DFT results

DFT (PBEsol) gives BaSi2 [P6/mmm] a lattice parameter along the a axis of 4.102 Å, a c of 5.014 Å, a density ρ of 4.398 g/cm3, an average nearest-neighbor distance of 2.728 Å, a shortest Ba–neighbor distance in the first coordination shell of 3.449 Å and a longest Ba–X distance (X = first-shell neighbor) of 3.449 Å. Experiment gives it a = 4.39, c = 4.83 Å (diffraction). Experiment gives BaSi2 (orthorhombic BaSi2 type, Pnma) a density of 3.68 g/cm³.
GW (G0W0@PBEsol) gives half-Heusler ScPdSb a calculated band gap E_g of 0.45 eV. Experimentally, it has a band gap of 0.23 eV.
MACE-MPA-0 (machine-learned potential) gives YFe3 [R-3m, No. 166] (+1.6% biaxial strain in the (0001) plane) a mean atomic volume of 15.9 Å³/atom.
GFN1-xTB (tight binding) gives hexagonal diamond (carbon) a bulk elastic modulus of 529 GPa. Experiment gives C (diamond, Fd-3m) a bulk modulus of 445 GPa (single crystal).